Computed values

compound  symmetry  system  theory  remark  result  lab value
Ag3Te  P63/mmc  (10-10) surface, 10.7 Å film  AM05  doubtful: it includes the strain energy of another functional's geometry  surface energy 0.37 J/m²  -
Fe2N  P-31m  -  GGA-PBEsol  -  lattice constant a 4.661 Å; lattice constant c 4.293 Å  a = 4.787, c = 4.42 Å (diffraction)
Mn₃AuN  Pm3̄m, No. 221  point defect V_{N}×, 35-atom host supercell, chemical potentials taken from the elemental phases  GGA-PBEsol  not the ground state  formation energy 2.75 eV  -
Y2Pt3Pd3  Pmmm  Zn substituting for Pt (site 3 of 3), 1 in 12  r²SCAN  -  lattice constant a 4.037 Å; lattice constant b 4.110 Å; lattice constant c 8.285 Å; mean distance from the doped site to its 12 nearest neighbours 2.888 Å; change in volume per atom 0.030 %  -
Pb4SnSe4Te  R-3m  -  AM05  doubtful: it includes the strain energy of another functional's geometry  formation energy -0.54 eV per atom  -
MgLa₂VO₆  R3̄, No. 148  point defect Mg_{La}×, 30 atoms per supercell  HISS  -  calculated gap between filled and empty levels 3.073 eV; net spin moment of the cell 2 μB; largest spin moment on one atom 0.845 μB  -
LaCoC₂  Amm2, No. 38  point defect Rh_{Co}, on 1 of 8 sublattice sites  GGA-PBEsol  -  density of states within about 0.4 eV of the Fermi level 0.438 states/eV per atom  -
NaGaO2  I-42d  -  GGA-PBEsol  -  calculated smallest direct gap 2.753 eV  -